DFT results

monoclinic GeN4Si2 (P2_1/m), neutral Si-on-Ge antisite defect (SiGe), pure-element reservoirs, 28-atom supercell by SevenNet-0+D3(BJ) (machine-learned potential) -> E_f -2.42 eV
trigonal BiI3 (P-31m), nanosheet, 2L by optB86b-vdW -> ionisation energy 6.51 eV [measured: BiI3 (R-3): ionisation energy = 6.3 eV (film, ultraviolet photoelectron spectroscopy)]
cubic La3Sn (Pm-3m), Al at the Sn position (AlSn), 1 of 8 replaced by PW91 -> electronic density of states near the Fermi level (within about 0.4 eV) 1.230 states/eV per atom
cubic AlN (110) (F-43m), slab thickness = 10.9 Å by RPBE -> electron affinity (EA) 2.98 eV [measured: AlN (wurtzite, P63mc): electron affinity = 1.9 eV (298 K)]
orthorhombic Cl3RbSr (Cmcm) by PBE+D3(BJ) -> E_form -2.43 eV atom⁻¹
monoclinic ordered GeS0.5Se0.25Te0.25 (Pm) by r2SCAN+rVV10 -> a-axis length 4.548 angstrom, unit-cell parameter b 3.800 angstrom, lattice constant c 10.96 angstrom, interaxial angle β in the conventional cell 90.17 degrees
orthorhombic AuGeK3Si3 (Pmn2_1) by GGA-PBEsol -> V/N 28.8 Å³ per atom
GaTe (R3m), sheet, 3 layers by r2SCAN+D3(BJ) -> cleavage energy 0.26 J/m2
monoclinic Ca4O12SSe3 (Pm) by MACE-MPA-0 (machine-learned potential) -> E_form -2.10 eV atom⁻¹
TiTaAl6 (C2/m), (010) surface, 3.8 Å film by GGA-PBEsol -> vacuum work function 4.30 eV
monoclinic ordered MoS1.5Se0.5 (Pm), nanosheet, 2L by r2SCAN+D3(BJ) -> average nearest-neighbor distance ⟨dNN⟩ 2.420 angstrom, thickness between the outermost atoms 9.533 angstrom, avg. interlayer spacing 6.271 angstrom
tetragonal Pt8Ti (I4/mmm), Ni at the Pt position (NiPt) (next to 11 Pt and 1 Ti), 4.17% Ni-doped by GGA-PBEsol -> electronic density of states near the Fermi level (within about 0.4 eV) 0.858 states/eV per atom
ZrTi3O8 (Cmmm) by SevenNet-l3i5 (machine-learned potential) -> V/N 11.3 Å³ per atom
CdI2-type HfS2 by PBE+D3(BJ) -> a-axis length 3.605 angstrom, lattice constant c 5.746 angstrom, mass per unit volume 6.229 g/cm³, average nearest-neighbor distance ⟨dNN⟩ 2.541 angstrom, avg. interlayer spacing 5.746 angstrom [measured: a = 3.622, c = 5.88 Å (C6), density = 6.03 g/cm³ (hexagonal, theoretical density)]
orthorhombic Al2CuTi (Imm2) by EAM (force field) (remark: doubtful: it relaxed to a cell whose proportions differ from the given one's by over 8%) -> G_Hill 32.78 GPa, Hill-averaged Young's modulus 86.74 GPa, VRH Poisson's ratio 0.323, aggregate compressional wave velocity VP 5.403 km/s, transverse elastic wave velocity in the polycrystal 2.762 km/s, Debye temperature ΘD from the average sound velocity 365.8 K
BaMg2Tl (Fm-3m), Sn substituting for Tl, 1 in 8 by GGA-PBEsol -> ΔE_sub -0.33 eV